Simulation summary

crystal; symmetry; case; experiment; theory; volume [Å3/atom]
orthorhombic MoRuCoAl; Pmmm, orthorhombic; -; -; HSEsol; 13.2
trigonal Hf3CrAl2C2; P3m1, trigonal; -; -; SevenNet-0 (machine-learned potential); 15.2
orthorhombic Au9CuAg2; Cmmm, orthorhombic; at 16 GPa; -; r2SCAN meta-GGA; 15.6
θ-Al2O3; C2/m; +2.4% uniaxial strain along [100]; unstrained Al2O3 (C2/m): volume = 9.37 Å³/atom (diffraction); r2SCAN meta-GGA; 9.5
cubic Ba2ScSnO6; Fm-3m, cubic; -; -; DFT (PBEsol); 14.2
YTlSeTe; P-6m2; -; -; BEEF-vdW; 33.1
monoclinic Y2ZnHfO6; C2/m, monoclinic; -; -; HSE06 hybrid DFT; 12.6
RbNaMnF5; Pmmm; -; -; SevenNet-l3i5 (machine-learned potential); 17.9
cubic MgAuSb; F-43m, cubic; -2% biaxial strain in the (001) plane; -; r2SCAN meta-GGA; 22.3
orthorhombic PdCoCu4; Pmmm, orthorhombic; -; -; SevenNet-l3i5 (machine-learned potential); 12.2
orthorhombic YLu2Sc3Pd6; Immm, orthorhombic; +0.5% uniaxial strain along [001]; -; PET-OMat-S (machine-learned potential); 19.6
orthorhombic Co2PtNi; Pmma, orthorhombic; at 2 GPa; -; DFT (PBEsol); 11.6